DFT results

formula  symmetry  system  measured  functional  volume per atom [A^3/atom]
NiRuAl3  I4mm  -  -  DFT-r2SCAN  13.0
L11 PtCu  -  -0.5% uniaxial deformation along [11-20]  -  MACE-MPA-0 (machine-learned potential)  14.0
PdAu5Zn4  Cmmm  -  -  DFT-HSE06  15.9
SbSeI  Pnma  biaxially strained by +2.25% in the (001) plane  unstrained SbSeI (Pnma): volume 31.15 Å³/atom (diffraction)  DFT (LDA)  30.2
BeCaO2  I-42d  -  -  DFT-r2SCAN  10.2
MnCr2Co3  C2/m  -  -  DFT-r2SCAN  10.4
MnHg3Se4  P-43m  -  -  MACE-MPA-0 (machine-learned potential)  29.6
AgTlBr2Cl2  Cm  -  -  PET-OMat-S+D3(BJ) (machine-learned potential)  27.4
YCo2P2  P4/nmm  -  -  DFT-PBEsol  13.4
alpha-Ta2C  P-3m1  -  volume 13.77 Å³/atom (293 K, diffraction)  rev-vdW-DF2  13.8
Ti4PtGa  I422  biaxially strained by +1.6% in the (110) plane  -  SevenNet-l3i5 (machine-learned potential)  17.0
K2CuAuC4  P4/mmm  -  -  PET-MAD-S 1.6+D3(BJ) (machine-learned potential)  22.4
In2Al2BP5  Cm  -1.2% biaxial strain in the (010) plane  -  DFT-r2SCAN  20.0
Ni6Se  R-3m  -  -  DFT-PBEsol  11.0
Nb2TiMo  P4/mmm  -  -  DFT (LDA)  16.1
VO2  Pa-3  -  VO2 (P21/c): volume 9.84 Å³/atom (diffraction)  MACE-MPA-0 (machine-learned potential)  9.6
wurtzite BeTe  -  -  -  WC  22.1
B4P3As  P3m1  -  -  PET-OMat-S (machine-learned potential)  12.3
Cs2WO3  P-62c  -  -  DFT-r2SCAN  28.8
scheelite-type BaWO4  -  initial symmetry I41/a  -  OFR2  16.4
Nb2WMo6  C2/m  -  -  DFT-PBEsol  15.8
ZrTeSe4  C2/m  -  -  r2SCAN+D3(BJ)  26.8
PtPd5As  P4/mmm  biaxially strained by +0.75% in the (001) plane  -  DFT-r2SCAN  15.8
Ba2SrGaO  P4/mmm  -  -  MACE-MPA-0 (machine-learned potential)  31.1